DFT results

- Mg$_{2}$Pd$_{3}$Sb in P$\bar{3}$m1: HSE06 hybrid DFT min. optical phonon freq. at Γ (imag. as negative) 67.34 cm-1
- SrTiO3 in R-3, +3% biaxial strain in the (10-10) plane: r2SCAN meta-GGA (remark: without LO-TO splitting) ω$_{max}$(Γ) 687 cm-1 [measured: unstrained SrTiO3 (cubic perovskite, Pm-3m): highest zone-centre phonon 546 cm⁻¹ (earlier experimental reports)]
- AsAlNP in P222$_{1}$: r2SCAN meta-GGA atomic volume 16.5 Å^3/atom
- SrSnWO$_{6}$ in P312: HSE06 hybrid DFT (remark: without LO-TO splitting) ω$_{max}$(Γ) 803 cm-1
- AlBN$_{2}$ in P3m1: HSE06 hybrid DFT calculated E$_{gap}$ 5.65 eV
- Sn2SiS2Se4 in P3m1, at 3 GPa: HSE06+D3 (remark: without LO-TO splitting) ω$_{max}$(Γ) 477 cm-1
- MgZn7S5Se3 in P3m1: DFT (PBEsol) hole effective mass m$_{h}$* harmonically averaged over directions 0.384 m_0, isotropic shear modulus μ (Hill approximation) 28.95 GPa, Young's modulus (Voigt–Reuss–Hill average) 76.29 GPa, C11 111.7 GPa, C12 53.02 GPa
- TaSiP in P4/nmm: r2SCAN+SOC formation enthalpy -0.65 eV atom⁻¹